Calculated properties

| Formula | Symmetry | System | experiment | Theory | Remark | Result |
|---|---|---|---|---|---|---|
| rock-salt LiH | - | - | volume = 8.45 Å³/atom (diffraction) | SCAN | - | volume 8.1 Å³ per atom |
| alpha-BeCl2 | Ibam | - | formation enthalpy = -494 kJ/mol, or -1.71 eV/atom (SiS2 type) | DFT (PBEsol) | - | energy of formation -1.48 eV per atom |
| GdAl2 | Fd-3m, No. 227 | - | - | DFT (r2SCAN) | - | spin moment of Gd 7.33 μB |
| orthorhombic Cs2SO4 | - | - | formation enthalpy = -1443 kJ/mol, or -2.137 eV/atom (orthorhombic) | DFT (PBEsol) | - | energy of formation -1.97 eV per atom |
| PtPb | P63/mmc | - | a = 4.25, c = 5.46 Å (NiAs type (B8)) | revPBE+D3 | - | lattice constant a 4.284 Å; lattice constant c 5.494 Å |
| LiNb3O8 | P2_1/c, No. 14 | - | band gap = 3.76 eV (powder, diffuse reflectance) | HSE06+D3 | - | calculated band gap 4.76 eV |
| AlV4S8 | F-43m | - | - | r²SCAN0 | - | calculated least direct gap 2.79 eV |
| C14 ScFe2 | - | - | - | DFT (PBEsol) | - | spin moment of Sc 0.29 μB; spin moment of Fe 1.48 μB |
| cubic RbCaF3 | - | - | a = 4.45 Å (cubic perovskite) | rVV10 | - | lattice constant a 4.466 Å |
| Tl4PbTe3 | I4/mcm, No. 140 | - | volume = 31.96 Å³/atom (diffraction) | r²SCANh | - | volume 33.4 Å³ per atom |
| gamma-CsPbI3 | Pnma, No. 62 | - | - | r²SCAN0 | - | calculated band gap 3.16 eV |
| La2O2Te | I4/mmm, No. 139 | based on the r2SCAN crystal structure | - | HSE06 with spin-orbit coupling | - | calculated band gap 2.58 eV |
| NaAsS2 | P21/c | on the r2SCAN structure | band gap = 2.23 eV | DD-r²SCANH with spin-orbit coupling | - | calculated band gap 2.49 eV |
| orthorhombic LiCuVO4 | - | - | volume = 10.29 Å³/atom (diffraction) | r²SCAN+D3 | - | volume 9.9 Å³ per atom |
| full-Heusler LiPd2Ge | - | - | - | LAK | - | energy of formation -0.50 eV per atom |
| BaCrO4 | Pnma, No. 62 | - | formation enthalpy = -1446 kJ/mol (298 K) | revPBE+D3 | - | energy of formation -2.39 eV per atom |
| X2 phase Y2SiO5 | - | - | a = 14.406, b = 6.728, c = 10.421 Å (diffraction, on the paper's own axes) | BLYP | - | lattice constant a 14.589 Å; lattice constant b 6.884 Å; lattice constant c 10.660 Å; cell angle β 121.89 degrees |
| alpha-Gd | - | - | volume = 33.10 Å³/atom (diffraction) | hybrid DFT (HSE06) | - | volume 34.8 Å³ per atom |
| millerite (NiS) | R3m, No. 160 | - | cohesive energy = 4.12 eV per atom (millerite) | DFT (r2SCAN) | - | cohesive energy 4.26 eV per atom |
| Pb5S2I6 | C2/m, No. 12 | - | volume = 35.26 Å³/atom (diffraction) | HSEsol | - | volume 35.3 Å³ per atom |
| rock-salt CsH | - | - | band gap = 4.4 eV (at zero pressure) | r²SCAN0 | - | calculated least direct gap 4.13 eV |
| B1 HfC | - | - | a = 4.64 Å (powder, X-ray diffraction) | r²SCANh | - | lattice constant a 4.640 Å |
| KLuW2O8 | C2/c, No. 15 | - | - | DFT (LDA) | the highest polar mode's | TO phonon at Γ 924 cm⁻¹ |
| chalcopyrite CdSiAs2 | I-42d | - | - | revPBE | - | static permittivity 17.3 |